DFT results

We ran GGA-PBE on ErCo₄B₄ (#137) and found that its ρ_calc is 8.56 g/cc, its formation energy with respect to competing phases is 6 meV per atom and its Fermi-level density of states is 0.65 per eV per atom.
We ran r2SCAN+D4 on beta-TeI and found that its V/N is 39.7 A^3/atom. In experiments on it, the volume is 37.97 Å³/atom (diffraction).
When Li₂MgCdSb₂ (#115) is calculated with HSE06 hybrid DFT, the V/N is 24.6 A^3/atom.
We ran r2SCAN+U on MnReF₆ (#87) and found that its calculated minimum direct energy gap is 3.66 eV.
We ran r2SCAN meta-GGA on VCr2GeB4 (Pmmm) and found that its net magnetization is 0.00 Bohr magnetons per atom.
When EuAu₂ (#191) is calculated with GGA-PBE, the calculated band gap is 0.00 eV.
We ran r2SCAN meta-GGA on xenotime-type ScAsO₄ and found that its ρ_calc is 4.41 g/cc and its cohesive energy Ec is 5.51 eV per atom.
When CrZrF₆ (#2) is calculated with r2SCAN+U, the modulus of rigidity (G) is 14.1 GPa and the Young's modulus is 26 GPa.
We ran r2SCAN, under hydrostatic pressure on Na₂BF₃(BF₄)₂ (#1) and found that its bulk modulus under hydrostatic pressure is 16 GPa.
We ran r2SCAN meta-GGA on BaCu₆S₄ (#139) and found that its ρ_calc is 5.96 g/cc and its cohesive energy Ec is 3.96 eV per atom.
We ran G₀W₀@r2SCAN on barite (BaSO₄) and found that its calculated smallest vertical QP gap minus fundamental QP gap (G₀W₀ without e–h interaction) is 0.03 eV.
When Cs₂PdCl₄ (#71) is calculated with HSEsol, the calculated minimum direct energy gap is 3.60 eV and the ρ_calc is 2.75 g/cc. When Cs2PdCl4 (tetragonal, P4/mmm) is measured, the density is 3.39 g/cm³.
When Cu2CdSiS4 (I-42m) is calculated with HSEsol, the V/N is 18.8 A^3/atom. As measured, Cu2CdSiS4 (Pmn21) has a volume of 19.24 Å³/atom (diffraction).
We ran r2SCAN meta-GGA on LuPt2Si2 (Fmmm) and found that its ρ_calc is 12.25 g/cc, its cohesive energy Ec is 6.04 eV per atom and its Fermi-level density of states is 0.35 per eV per atom.
When NaCr₂F₆ (#1) is calculated with r2SCAN+U, the V/N is 13.0 A^3/atom.
When Cs2AuAlAs2 (Ibam) is calculated with HSE06 hybrid DFT, the calculated band gap is 1.61 eV.
When LiLaO (P4/nmm) is calculated with HSE06 hybrid DFT, the calculated band gap is 0.00 eV.
When Ba₃P₂Se₈ (#15) is calculated with r2SCAN+rVV10, the net magnetization is 0.00 Bohr magnetons per atom.
When LiIrSi (#107) is calculated with GGA-PBE, the calculated band gap is 0.00 eV.
We ran r2SCAN meta-GGA on Li2EuYbSb2 (Pmn21) and found that its V/N is 24.9 A^3/atom.
We ran r2SCAN meta-GGA on YBe₂Si₂ (#139) and found that its ρ_calc is 3.67 g/cc, its formation energy with respect to competing phases is 126 meV per atom, its cohesive energy Ec is 4.55 eV per atom and its Fermi-level density of states is 0.33 per eV per atom.
We ran r2SCAN+rVV10 on MgGa₂Te₄ (#4) and found that its calculated band gap is 1.14 eV.
When USeS (#71) is calculated with r2SCAN meta-GGA, the formation energy from the elements is -1.68 eV per atom.
When MgMnO₂ (#166) is calculated with GGA-PBE, the highest magnetic moment on any atom is 4.05 Bohr magnetons, the saturation magnetization is 0.00 T and the lowest energy among non-FM spin configurations, referenced to FM is -110 meV per magnetic atom.